First-principles data

Ag1 Na2 Sn1 [P6₃/mmc]; MACE-MPA-0 (machine-learned potential); Hill-averaged shear modulus GH 11.86 GPa; Hill Young's modulus EH 31.27 GPa; C11 49.50 GPa; C12 30.16 GPa; C13 14.92 GPa; C33 42.96 GPa
Ag1 Au3 S2 [C2/m]; PBE; ΔEf 0.10 eV/atom
Li2 Mn3 O8 Ta1 [C2/m]; vdW-DF; atomic volume 11.5 Å3/atom
ordered Al₀.₇₅In₀.₂₅N [I4/mmm]; AM05; theoretical bandgap 2.24 eV
HfZr2Nb2N5 [Cm], -1.5% uniaxial strain along [010]; PBEsol (remark: doubtful); E_strained − E_unstrained 3.323 meV atom⁻¹
4H-germanium [P6₃/mmc], under +5.4% shear between [11̄00] and [112̄0]; GFN1-xTB (tight binding); theoretical bandgap 0.00 eV
N3 Nb1 Ta1 Zr1 [C2/c], ε = +1% along [001], all other strain components zero; PBE; avg. NN distance rNN 2.201 Å; shortest Nb–neighbor distance in the first coordination shell 2.235 Å; longest Nb–X distance (X = first-shell neighbor) 2.337 Å
Nb1 W2 [I4/mmm], (001)-plane biaxial strain: +1.6%, cell clamped out of plane; PET-MAD-S 1.6 (machine-learned potential) (remark: without LO-TO splitting); maximum zone-center phonon frequency (no LO-TO splitting) 223 1/cm
Co1 Ni4 Si10 [R3̄m], under uniaxial strain of -2.25% in the [0001] direction; GFN1-xTB (tight binding); atomic volume 14.5 Å3/atom
F3 Li1 Mn1 [P2₁3]; PBEsol (remark: not the ground state); highest spin magnetic moment among all atomic sites 4.159 μ_B
Re1 Se1 Te1 [P6̄m2]; r2SCAN; average DOS within approximately ±0.2 eV of the Fermi level 0.914 states/eV per atom
Ge6 Si1 Sn5 [P31m], biaxially strained by +2% in the (0001) plane; PET-OMat-S (machine-learned potential); E_strained − E_unstrained 8.051 meV atom⁻¹; average in-plane normal stress (+ tensile, − compressive) 2.128 GPa
Al3 Ti1 Zn1 Zr3 [Pm]; PET-OMat-S (machine-learned potential); lowest zone-center optical phonon frequency (negative if imaginary) 71.11 1/cm
boron nitride [P6̄m2]; HSE03; theoretical bandgap 5.39 eV [observed: optical gap 6.04 eV (deep-UV cryogenic micro-photoluminescence of the exciton)]
Ag1 Gd1 Pt2 Zn2 [Imm2]; PET-OMat-S (machine-learned potential); atomic volume 17.6 Å3/atom
cobalt monogermanide [Pm3̄m], in the unit cell of CoFe; PBEsol; average DOS within approximately ±0.2 eV of the Fermi level 0.899 states/eV per atom; average Fermi velocity 2.771 10⁵ m/s; electron spin polarization in an energy window around EF -51.48 %; C11 263.1 GPa; C12 264.6 GPa; C44 67.11 GPa
B5 C1 Mg3 [Amm2], biaxially strained by +1.2% in the (010) plane; PBE; unit-cell parameter a 3.557 Å; lattice constant b 2.998 Å; length of lattice vector c 15.88 Å; ρ 2.725 g/cm³; avg. NN distance rNN 1.972 Å; shortest B–neighbor distance in the first coordination shell 1.672 Å
MoSeTe [R3m], +2.25% shear strain between [1-100] and [11-20]; PET-OMat-S+D3(BJ) (machine-learned potential); E_strained − E_unstrained 1.952 meV atom⁻¹; shear stress 1.264 GPa
C2 Mo1 Ta1 [R3̄m]; PBEsol; unit-cell parameter a 3.109 Å; length of lattice vector c 15.16 Å; ρ 11.81 g/cm³; avg. NN distance rNN 2.193 Å
CaF2-type PtGa₂; PBE; C44 23.45 GPa
Cd1 O6 Os1 Sr2 [Fm3̄m]; MACE-MPA-0 (machine-learned potential) (remark: without LO-TO splitting); maximum zone-center phonon frequency (no LO-TO splitting) 799 1/cm
Ge1 S1 Se1, two-dimensional structure; HSEsol (remark: doubtful: the step to a band edge, which was taken from another method's bands, may not hold here); theoretical smallest direct gap 1.375 eV
ordered Si₀.₅Sn₀.₅ [C2/m]; r2SCAN; average of the 4 shortest interatomic distances from the Sn site 2.687 Å
PtNiGe2 [P21/m], +1.5% biaxial strain in the (001) plane, other dimensions held; optB88-vdW; average DOS within approximately ±0.2 eV of the Fermi level 0.388 states/eV per atom; E_strained − E_unstrained 6.940 meV atom⁻¹; average in-plane normal stress (+ tensile, − compressive) 4.424 GPa